GGA-PBEsol predicts that Al3B4P5As2 in No. 44 (+1.5% biaxial strain in the (010) plane) has a mean atomic volume of 16 Å3/atom.

DFT-LDA gives CH5NS2 in No. 7 (at 4 GPa) a mean atomic volume of 10 Å3/atom.

MS1 predicts that aluminium diboride (AlB2) in No. 191 (-2% uniaxial strain along [1-100]) has a mean atomic volume of 9 Å3/atom.

r²SCAN gives ordered Mg0.8Zn0.2Te in No. 166 a mean atomic volume of 26 Å3/atom.

PET-OMat-S (machine-learned potential) gives FeMnPt3Ni in No. 99 (at 4 GPa) (remark: not the ground state) a mean atomic volume of 13 Å3/atom.

PET-OMat-S (machine-learned potential) predicts that Hf2GaC in R3m (at 6 GPa) has a mean atomic volume of 16 Å3/atom.

MACE-MPA-0 (machine-learned potential) predicts that CaB2GeO6 in No. 148 has a mean atomic volume of 10 Å3/atom.

r²SCAN+D3(BJ) predicts that Te2Se in No. 160 has a mean atomic volume of 31 Å3/atom.

BEEF-vdW predicts that Sn3Pb3C4Ge2 in No. 25 has a mean atomic volume of 22 Å3/atom.

vdW-DF3-opt1 gives Hf2N2Se in No. 194 a mean atomic volume of 15 Å3/atom.

GGA-PBEsol gives LiCe2RuO6 in No. 12 a mean atomic volume of 11 Å3/atom.

WC predicts that D022 niobium trialuminide has a mean atomic volume of 16 Å3/atom.

GGA-PBEsol predicts that In7Bi3As2Sb2 in No. 160 has a mean atomic volume of 34 Å3/atom.

r²SCAN predicts that Au3Mg in No. 139 has a mean atomic volume of 17 Å3/atom. Experiment gives Au3Mg (Cmcm) a volume of 16.92 Å³/atom (diffraction).

HSE gives n = 2 Ruddlesden–Popper Ba3Hf2S7 a mean atomic volume of 26 Å3/atom.

PET-MAD-S 1.6 (machine-learned potential) predicts that CuPt-ordered InP0.5As0.5 has a mean atomic volume of 27 Å3/atom.

r²SCAN predicts that Nb3Ir3Ge2Si in No. 189 has a mean atomic volume of 15 Å3/atom.

HSE predicts that In2Ge2O7 in Fd-3m (-1.5% biaxial strain in the (111) plane) has a mean atomic volume of 10 Å3/atom. When unstrained In2Ge2O7 (C2/m) is measured, the volume is 12.73 Å³/atom (300 K, diffraction).

PET-OMat-S (machine-learned potential) predicts that PuSi2 in I41/amd (remark: not the ground state) has a mean atomic volume of 19 Å3/atom. In experiments on it, the volume is 17.99 Å³/atom (diffraction).

r²SCAN gives Na5CuN2 in I4/mmm (at 6 GPa) a mean atomic volume of 20 Å3/atom.

MACE-MPA-0+D3(BJ) (machine-learned potential) gives sulphuryl chloride (SO2Cl2) in No. 43 (remark: doubtful: it relaxed to a cell whose proportions differ from the given one's by over 8%) a mean atomic volume of 23 Å3/atom.

GGA-PBEsol predicts that InAl2P3 in No. 12 (at 1 GPa) has a mean atomic volume of 22 Å3/atom.

DFT-LDA predicts that Rb2K2AuBr2Cl in No. 10 (+2.4% biaxial strain in the (001) plane) has a mean atomic volume of 34 Å3/atom.

PET-OMat-S (machine-learned potential) gives Pt7Cu in No. 225 (+3% biaxial strain in the (001) plane) a mean atomic volume of 15 Å3/atom. When unstrained Pt7Cu (Fm-3m) is measured, the volume is 14.77 Å³/atom (diffraction).

PET-OMat-S+D3(BJ) (machine-learned potential) gives LiAg2TaSe4 in No. 82 a mean atomic volume of 25 Å3/atom.

HSE gives Pt4In3Sn in No. 139 a mean atomic volume of 18 Å3/atom.

GGA-PBEsol gives monoclinic lanthanum dititanate a mean atomic volume of 12 Å3/atom. Measurements on La2Ti2O7 (P21) find a volume of 12.65 Å³/atom (diffraction).

HSE06+D3 predicts that C16H10ZnN4O2 in No. 2 (-1.2% uniaxial strain along [100]) has a mean atomic volume of 10 Å3/atom.

rev-vdW-DF2 predicts that Cd2TeCl2 in P-3m1 has a mean atomic volume of 27 Å3/atom.

r²SCAN+rVV10 gives Ni4AgPdSn8 in No. 12 a mean atomic volume of 19 Å3/atom.

MACE-MPA-0 (machine-learned potential) gives Ba2IrZnSe6 in Fm-3m a mean atomic volume of 27 Å3/atom.

PET-OMat-S+D3(BJ) (machine-learned potential) predicts that In5Al3P4Sb4 in No. 160 has a mean atomic volume of 28 Å3/atom.